Computed values

With r²SCAN, we obtain for Li4Ge3SiO10 (P1) a bulk modulus of 61 GPa. With r²SCAN, we obtain for Ga2AlP3 (I-4m2) a bulk modulus of 89 GPa. With r²SCAN, we obtain for Ba₄InBi₄ (P4₂/nmc) a bulk modulus of 28 GPa. With r²SCAN, we obtain for LaCrTeO₆ (P-31c) a bulk modulus of 147 GPa. Calculations on LuBi₂O₄Br (P4/mmm) with r2SCAN+rVV10 yield a bulk modulus of 82 GPa. Calculations on Ba2MnTeO6 (Fm-3m) with r2SCAN+U yield a bulk modulus of 128 GPa. With r²SCAN, we obtain for Sr₄NiZn₃ (Pm) a bulk modulus of 24 GPa. Calculations on Sr₃V₃Sb₂O₁₄ (P-1) with r²SCAN yield a bulk modulus of 45 GPa. With r2SCAN+rVV10, we obtain for KYCu₂P₂ (P-3m1) a bulk modulus of 66 GPa. With r2SCAN+rVV10, we obtain for Al4SiC4 (P63mc) a bulk modulus of 181 GPa. Measurements on it find a bulk modulus of 182 GPa (powder, 295 K, energy-dispersive synchrotron X-ray diffraction to 6 GPa). With r2SCAN+U, we obtain for MnPtTeO₆ (P-31c) a bulk modulus of 134 GPa. With r2SCAN+rVV10, we obtain for InAsSe (Pbam) a bulk modulus of 24 GPa.